{"compound": "vanadium manganese nickel antimonide VMnNi2Sb2", "space_group": "P-4m2, no. 115", "method": "r²SCAN", "net moment [μB per atom]": 1.00}
{"compound": "neodymium manganese iridium boride NdMnIr3B", "space_group": "P6/mmm, no. 191", "method": "r²SCAN", "remark": "4f moments left out", "net moment [μB per atom]": 0.00}
{"compound": "tantalum osmium silicide Ta6OsSi2", "space_group": "I4/mcm, no. 140", "method": "GGA-PBE", "net moment [μB per atom]": 0.00}
{"compound": "CuCo(SeO3)2", "space_group": "P21/c", "method": "r²SCAN+U", "remark": "the magnetic order is undecided", "net moment [μB per atom]": 0.40}
{"compound": "KGe2N3", "space_group": "C2/c, no. 15", "method": "r²SCAN", "net moment [μB per atom]": 0.00}
{"compound": "RbI2Br", "space_group": "Pnma, no. 62", "method": "r²SCAN+rVV10", "net moment [μB per atom]": 0.00}
{"compound": "Cu2SrSiTe4", "space_group": "I-42m, no. 121", "method": "HSEsol", "net moment [μB per atom]": 0.00}
{"compound": "Na2CoGeO4", "space_group": "Pc", "method": "r²SCAN", "remark": "the magnetic order is undecided", "net moment [μB per atom]": 0.38}
{"compound": "Ag-Cd compound AgCd", "space_group": "Pmma, no. 51", "method": "r²SCAN", "net moment [μB per atom]": 0.00}
{"compound": "TlSO3F", "space_group": "P-1, no. 2", "method": "rev-vdW-DF2", "net moment [μB per atom]": 0.00}
{"compound": "MgTeO3", "space_group": "R-3", "method": "GGA-PBE", "net moment [μB per atom]": 0.00}
{"compound": "CsW4O12", "space_group": "F-43m", "method": "GGA-PBEsol", "remark": "the magnetic order is undecided", "net moment [μB per atom]": 0.04}
{"compound": "CoSn(BO3)2", "space_group": "R-3", "method": "r²SCAN+U", "remark": "the magnetic order is undecided", "net moment [μB per atom]": 0.30, "expt.": "saturation moment per atom 0.213 μB (powder, in a saturating field, 1.8 K, saturation magnetization in fields up to 14 T)"}
{"compound": "V-Cr compound VCr3", "space_group": "Fm-3m, no. 225", "method": "r²SCAN", "net moment [μB per atom]": 0.12}
{"compound": "MnBrCl", "space_group": "P2_12_12, no. 18", "method": "r²SCAN+U+rVV10", "net moment [μB per atom]": 0.00}
{"compound": "LiB3O5", "space_group": "P1, no. 1", "method": "r²SCAN0", "net moment [μB per atom]": 0.00}
{"compound": "strontium antimonide SrSb", "space_group": "Pmmn, no. 59", "method": "r²SCAN", "net moment [μB per atom]": 0.00}
{"compound": "ordered Rb1.5Na0.5BeF4", "space_group": "P-3m1, no. 164", "method": "r²SCAN", "net moment [μB per atom]": 0.00}
{"compound": "copper iron aluminum oxide Cu3Fe2AlO6", "space_group": "C2/m, no. 12", "method": "r²SCAN", "net moment [μB per atom]": 0.00}
{"compound": "MnCl3", "space_group": "R-3m", "method": "r²SCAN+rVV10", "net moment [μB per atom]": 0.62}
{"compound": "LiGaSiO4", "space_group": "C2221", "method": "r²SCAN", "net moment [μB per atom]": 0.00}
{"compound": "La-Pd-Ga compound LaPdGa6", "space_group": "P4/mmm, no. 123", "method": "r²SCAN", "net moment [μB per atom]": 0.00}
{"compound": "Ag3BS3", "space_group": "R3, no. 146", "method": "r²SCANh", "net moment [μB per atom]": 0.00}
{"compound": "CrMnNi2KF12", "space_group": "Pmm2, no. 25", "method": "r²SCAN+U", "net moment [μB per atom]": 0.59}
{"compound": "pyrargyrite (Ag3SbS3)", "space_group": "R3c", "method": "HSE06", "net moment [μB per atom]": 0.00}
{"compound": "vanadium molybdenum fluoride V3Mo2F12", "space_group": "P-31m, no. 162", "method": "r²SCAN+U", "remark": "the magnetic order is undecided", "net moment [μB per atom]": 0.18}
{"compound": "Cs2MoO8P2", "space_group": "Pba2, no. 32", "method": "r²SCAN+U", "remark": "the magnetic order is undecided", "net moment [μB per atom]": 0.15}
{"compound": "rubidium molybdenum sulfide RbMoS2", "space_group": "R-3m, no. 166", "method": "r²SCAN", "net moment [μB per atom]": 0.00}
{"compound": "Rb2AgC2N2", "space_group": "P-1, no. 2", "method": "r²SCAN", "net moment [μB per atom]": 0.00}
{"compound": "ordered Cs0.5Rb0.5SnBr3", "space_group": "Fm-3m, no. 225", "method": "HSEsol", "net moment [μB per atom]": 0.00}
{"compound": "thallium manganese bromide TlMnBr4", "space_group": "R-3, no. 148", "method": "r²SCAN", "net moment [μB per atom]": 0.67}
{"compound": "Sc-Fe-Ga compound ScFe4Ga8", "space_group": "I4/mmm, no. 139", "method": "r²SCAN", "net moment [μB per atom]": 0.63}